Calculated properties

With PBEsol, we obtain for In5GaSb6 (P1) a calculated gap between filled and empty levels of 0.000 eV.
With HSE06, we obtain for a (100) film of Au8Ag3 (about 13 Å thick ({510} on the underlying cubic axes), with Pt for the outermost Au) a density of states within about 0.2 eV of the Fermi level of 0.252 states/eV per atom.
Measurements on bulk In0.5Ga0.5As (alloy, F-43m) find a band gap of 0.75 eV. Calculations on chalcopyrite In0.5Ga0.5As(110) surface (thickness t = 10.4 Å) with HSE06 yield a calculated band gap of 1.43 eV.
With r2SCAN+D3(BJ), we obtain for a P dopant on a Se site (PSe) (site 1 of 4) in HfSn3Se8 (P-1) (1 in every 16 substituted) (remark: doubtful: the moment doesn't fit the electron count, so bands are partly filled on this k-mesh) a net spin moment of the cell of 0.777 μB and a largest spin moment on one atom of 0.214 μB.
With LDA, we obtain for Ca2Cu2Si(010) surface (C2/c) (thickness t = 11.0 Å) (remark: doubtful: it includes the strain energy of another functional's geometry) a surface energy of 1.01 J/m².
Calculations on Zr2Ni2P3 (P-1) with WC yield a density of states within about 0.4 eV of the Fermi level of 0.459 states/eV per atom.
With MACE-MPA-0+D3(BJ) (machine-learned potential), we obtain for NiAs-type magnesium selenide(10-10) surface (thickness t = 10.0 Å) a surface energy of 0.90 J/m².
Calculations on RbNaSe (P4/nmm) with PET-OMAD-S (machine-learned potential) yield a formation energy of -1.08 eV per atom.
With r2SCAN, we obtain for an Al dopant on a Zn site (AlZn) in AgZn2MnS4 (I-42m) (1 in every 8 substituted) a density of states within about 0.4 eV of the Fermi level of 0.270 states/eV per atom, a spin polarisation near the Fermi level of 94.83 %, a net spin moment of the cell of 17 μB and a largest spin moment on one atom of 4.067 μB.
Calculations on W2Si (P-31m) with AM05 yield a reflectance at 589 nm of 52.66 %, a refractive index at 589 nm of 4.716, an extinction coefficient at 589 nm of 2.679, a refractive index at 193 nm of 1.420 and an extinction coefficient at 193 nm of 2.615.
With HSE12s, we obtain for a Hf dopant on a Zr site (HfZr) in ZrRh3Zn2 (P-3m1) (1 in every 6 substituted) a density of states within about 0.4 eV of the Fermi level of 0.280 states/eV per atom.
Calculations on a Ta dopant on a vanadium site (Ta_V) (site 1 of 2) in SrNb2V2O11 (Cm) (1 in every 4 substituted) with HSE06 yield a lattice constant a of 9.459 Å, a lattice constant b of 5.611 Å, a lattice constant c of 9.574 Å, a mean distance from the doped site to its 4 nearest neighbours of 1.838 Å and a change in volume per atom of 1.429 %.
With r2SCAN, we obtain for CaNi2Cu4 (I4/mmm) a density of states within about 0.4 eV of the Fermi level of 0.632 states/eV per atom.
Calculations on a Cd dopant on a Zn site (CdZn) in Cs2ZnPo2 (C2/c) (1 in every 6 substituted) with HISS yield a calculated widest gap near the Fermi level of 2.301 eV and a calculated gap between filled and empty levels of 2.301 eV.
With PBEsol, we obtain for SrRhBi(010) surface (P2_1/m) (thickness t = 4.5 Å) a density of states within about 0.2 eV of the Fermi level of 0.944 states/eV per atom.
Calculations on NaMg2AlSe4(100) surface (I-42m) (thickness t = 6.3 Å) with HSE06 yield a mean distance to the nearest neighbour of 2.481 Å, a distance between the film's outermost nuclei of 5.865 Å and a shortest distance between two atoms of 2.327 Å.
With HSE06, we obtain for Ta2Pd (Fmmm) a density of states within about 0.4 eV of the Fermi level of 0.649 states/eV per atom.
Calculations on Mg2GeO4 (magnesium orthogermanate) (R-3) with PBEsol yield a mean electron effective mass of 0.39 electron masses.
With PBEsol, we obtain for Ca3Ga2O6(101) surface (I4/mmm) (thickness t = 3.7 Å) an electron affinity of 3.46 eV.
With r2SCAN, we obtain for a Zn dopant on a Ga site (ZnGa) (site 1 of 2) in ordered Ga0.75Al0.25P (C222_1) (1 in every 12 substituted) a calculated widest gap near the Fermi level of 1.844 eV and a calculated gap between filled and empty levels of 0.000 eV.
Calculations on an I dopant on a Se site (ISe) (site 2 of 3) in MgSn4Se5 (C2/m) (1 in every 15 substituted) with r2SCAN (remark: doubtful: the cells may differ in a second way, such as a distortion that only some of them made, so their differences needn't come from the stated change) yield a lattice constant c of 18.09 Å, a mean distance from the doped site to its 6 nearest neighbours of 3.308 Å and a change in volume per atom of 3.893 %.
In the lab, bulk CuCd2InSe4 (alloy, F-43m) shows a band gap of 1.05 eV. With HSE06, we obtain for CuCd2InSe4(010) surface (Cm) (thickness t = 8.4 Å) a calculated band gap of 1.71 eV.
Calculations on the (100) surface of HgZnSeTe (Pmn21) (6.4 Å film) with HSE06 (remark: doubtful: it includes the strain energy of another functional's geometry) yield a surface energy of 0.20 J/m².
Calculations on Ti3Ru (Fm-3m) with PET-OMat-S (machine-learned potential) yield a volume of 15.6 Å³ per atom.